Formula, Space group, Functional, Result, measured
rhombohedral La3Ac3Sb2Se6, "R3, #146", HSE06 hybrid DFT, theoretical minimum direct band gap 1.15 eV, -
triclinic MnPtO4, "P1, #1", HSE06 hybrid DFT, theoretical minimum direct band gap 2.22 eV, -
WICl3, C2/m, HSEsol, theoretical minimum direct band gap 1.09 eV; theoretical density 4.84 g/cm³; energy above the lowest-energy combination of other phases 55 meV atom⁻¹, -
monoclinic Mn4AsBr5, "C2/m, #12", HSE06+D3, theoretical minimum direct band gap 2.69 eV; theoretical density 4.92 g/cm³, -
trigonal BaPb2F6, "P3, #143", PBE0, theoretical minimum direct band gap 6.08 eV; theoretical density 7.34 g/cm³; energy above the lowest-energy combination of other phases 42 meV atom⁻¹, -
Li3VO4, I-42m, HSE06 hybrid DFT, theoretical minimum direct band gap 5.81 eV, "Li3VO4 (Pmn21): optical gap 3.87 eV (single crystal, UV-visible transmission edge)"
CsBiNb2O7, Amm2, HSE06 hybrid DFT, theoretical minimum direct band gap 4.62 eV, -
tetragonal La2Mn7O10, "I-4m2, #119", r2SCAN+U, theoretical minimum direct band gap 1.66 eV, -
pyrite-type MgSe2, -, HSEsol, theoretical minimum direct band gap 2.83 eV; theoretical density 4.60 g/cm³; energy above the lowest-energy combination of other phases -33 meV atom⁻¹, -
rhombohedral NaAu(CN)2, "R-3m, #166", r2SCANh, theoretical minimum direct band gap 3.22 eV; theoretical band gap including spin-orbit coupling 2.99 eV; theoretical density 4.45 g/cm³, -
orthorhombic La2O3 (lanthana), "Pnma, #62", HSE06 hybrid DFT, theoretical minimum direct band gap 3.80 eV, "La2O3 (C-form, Ia-3): optical gap 5.6 eV (film, onset of strong absorption, UV absorption edge)"
Na2NiGaF7, Imma, r2SCAN+U, theoretical minimum direct band gap 4.90 eV, -